Bi3TeY4 [R-3m, rhombohedral] / rev-vdW-DF2 / formation energy per atom: -1.09 eV atom⁻¹
Pb2SeS [R-3m] / r2SCAN / formation energy per atom: -0.67 eV atom⁻¹
gamma-Y2Si2O7 [P21/c] / r2SCAN / formation energy per atom: -3.50 eV atom⁻¹
AgPt5Sc6 [Immm, orthorhombic] / r2SCAN / formation energy per atom: -1.15 eV atom⁻¹
AgAl2CuTe4 [I-4, tetragonal] / HSE06 / formation energy per atom: -0.50 eV atom⁻¹
Al8CoY2 [P4/mmm, tetragonal] / r2SCAN / formation energy per atom: -0.45 eV atom⁻¹
In2S4SeSr2 [P-3m1, trigonal] / HSE06+D3 / formation energy per atom: -1.40 eV atom⁻¹
CoCu3Y4 [Pm, monoclinic] / r2SCAN / formation energy per atom: -0.19 eV atom⁻¹
tetragonal O3SrTi / r²SCAN+U / formation energy per atom: -3.46 eV atom⁻¹; vs lab value: O3SrTi (cubic, Pm-3m): formation enthalpy -1684 kJ/mol
GdO16V4Y3 [C222, orthorhombic] / r²SCAN+U / formation energy per atom: -3.21 eV atom⁻¹
PtSr4 [Cmce, orthorhombic] / r²SCAN+rVV10 / formation energy per atom: -0.44 eV atom⁻¹
Cu2BeSiTe4 [I-4] / r²SCAN+rVV10 / formation energy per atom: -0.19 eV atom⁻¹
Al5S21Y9 [R3, rhombohedral] / r2SCAN / formation energy per atom: -2.00 eV atom⁻¹
Al3C3Sc [P63/mmc, hexagonal] / HSE06 / formation energy per atom: -0.45 eV atom⁻¹
Ti3CuO [Cmcm] / r2SCAN / formation energy per atom: -1.25 eV atom⁻¹
CaCuFS [P4/nmm, tetragonal] / r2SCAN / formation energy per atom: -2.29 eV atom⁻¹
Ca3O4Zn [P4/mmm, tetragonal] / r2SCAN / formation energy per atom: -2.74 eV atom⁻¹
CrB-type SiSr [Cmcm, orthorhombic] / optB86b-vdW / formation energy per atom: -0.54 eV atom⁻¹; vs lab value: formation enthalpy -103.4 kJ/mol (powder, 298 K, Knudsen effusion mass spectrometry and weight loss)
CaGa2O4 [P21, monoclinic] / r²SCAN+rVV10 / formation energy per atom: -2.49 eV atom⁻¹
rock salt AsSn / PBEsol / formation energy per atom: -0.09 eV atom⁻¹
CuLuSe3Sr [Cmcm, orthorhombic] / r2SCAN / formation energy per atom: -1.75 eV atom⁻¹
rhombohedral BaCeO3 [R-3c, rhombohedral] / r²SCAN+rVV10 / formation energy per atom: -3.48 eV atom⁻¹; vs lab value: BaCeO3 (Pnma): formation enthalpy -1686.5 kJ/mol (298.15 K, calorimetry)
TlIn2GaSe4 [I222] / r²SCAN+rVV10 / formation energy per atom: -0.62 eV atom⁻¹
AsKZn [P-6m2, hexagonal] / r²SCAN+rVV10 / formation energy per atom: -0.58 eV atom⁻¹
spinel CdGa2O4 [Fd-3m, cubic] / r2SCAN / formation energy per atom: -1.86 eV atom⁻¹; vs lab value: formation enthalpy -1356 kJ/mol, or -2.007 eV/atom (298 K, Kubaschewski's thermochemical tables)
Ga2O7Si2 [C2/c, monoclinic] / r2SCAN / formation energy per atom: -2.56 eV atom⁻¹
PdAu7 [Fm-3m] / r2SCAN / formation energy per atom: -0.05 eV atom⁻¹
La2OSn [P4/nmm, tetragonal] / r²SCAN+rVV10 / formation energy per atom: -2.12 eV atom⁻¹
Br2Sr2Te [R-3m, rhombohedral] / r²SCAN+rVV10 / formation energy per atom: -2.23 eV atom⁻¹
N4Ti3W [Pm-3m, cubic] / r2SCAN / formation energy per atom: -1.45 eV atom⁻¹
Au3GaNa4 [I4/mcm, tetragonal] / r2SCAN / formation energy per atom: -0.33 eV atom⁻¹
As5Li11Zr [Cm, monoclinic] / r2SCAN / formation energy per atom: -0.86 eV atom⁻¹